Computed values

compound	symmetry	system	theory	remark	result	experimental value
ZnCdCu2F8	Cmme	-	PBE	-	total magnetic moment per atom 0.17 μB/atom	-
GaAl2B3N6	Cm	+1.5% uniaxial strain along [010]	PBE+D3(BJ)	-	mean atomic volume 9.0 Å³/atom	-
trigonal cesium antimony bromide	-	+1% uniaxial strain along [1-100]	PBE	-	lattice parameter along the a axis 8.206 angstrom; lattice parameter c 9.927 angstrom; ρ 3.930 g cm⁻³; mean distance to the closest neighbouring atom 3.043 angstrom; longest center-to-vertex distance in the Cs coordination polyhedron 4.155 angstrom; average transverse strain -0.262 %	unstrained Cs3Sb2Br9 (layered vacancy-ordered perovskite, P-3m1): a = 7.902, c = 9.712 Å (300 K, powder XRD)
IrCuAl6	P-6m2	at 1.5 GPa	RPBE	-	mean atomic volume 15.7 Å³/atom	-
Fe2Si (diiron silicide)	P6_3/mmc	-	r²SCAN	doubtful: the average over energy may be far from the value at the Fermi level itself, and can even change the other way	average DOS within approximately ±0.2 eV of the Fermi level 0.730 states/eV per atom; spin polarization near the Fermi level -51.53 %	-
Re (rhenium)	P6_3/mmc	+2% uniaxial strain along [0001]	EAM (force field)	-	mean atomic volume 14.9 Å³/atom	-
WVSb2	P-6m2	-	PBE	-	average DOS within approximately ±0.2 eV of the Fermi level 0.759 states/eV per atom; mean Fermi speed 2.694 10⁵ m/s; spin polarization near the Fermi level 7.26 %; largest atomic spin magnetic moment 0.429 μ_B	-
CoCrO4	Cmcm	-	PBE	-	longest center-to-vertex distance in the Cr coordination polyhedron 1.722 angstrom	-
Heusler NiRh2Sn	-	-	PBE	-	average DOS within approximately ±0.2 eV of the Fermi level 1.286 states/eV per atom; mean Fermi speed 1.785 10⁵ m/s; spin polarization near the Fermi level -74.03 %; largest atomic spin magnetic moment 0.641 μ_B; Drude ħω_p (rms average over x, y and z) 3.953 eV; product of resistivity and electron mean free path, averaged over directions 10.64 10⁻¹⁶ Ω m²	-
Li3N	P6/mmm	-1% uniaxial strain along [0001]	PBEsol+D3(BJ)	-	calculated E_gap 1.13 eV	unstrained Li3N (P6/mmm): band gap 2.2 eV (300 K)
Al (aluminum)	Im-3m	-	PW91	doubtful: it includes the strain energy of another functional's geometry	energy relative to the face-centred cubic (fcc) structure 100.8 meV/atom	-
PbSnTe2	P4/mmm	+2.4% uniaxial strain along [001]	PET-OMat-S (machine-learned potential)	-	mean atomic volume 35.0 Å³/atom	-
TiWRu2	P4/mmm	-4.5% biaxial strain in the (001) plane	r²SCAN	-	average DOS within approximately ±0.2 eV of the Fermi level 0.612 states/eV per atom; mean Fermi speed 5.600 10⁵ m/s; energy relative to the unstrained structure 73.24 meV/atom; average in-plane normal stress (+ tensile, − compressive) -17.33 GPa	-
Ti2P4Se	P-6m2	-	PBE	-	lattice parameter along the a axis 4.263 angstrom; lattice parameter c 10.20 angstrom; ρ 3.089 g cm⁻³; mean distance to the closest neighbouring atom 2.375 angstrom	-
HfZrS2Se2	P-3m1	+2% uniaxial strain along [1-100]	HSE06@PBE	-	calculated E_gap 0.99 eV	-
Ba3Au2	R-3	+2% biaxial strain in the (0001) plane	CHGNet 0.3.0 (machine-learned potential)	-	energy relative to the unstrained structure 2.532 meV/atom; average in-plane normal stress (+ tensile, − compressive) 0.497 GPa	-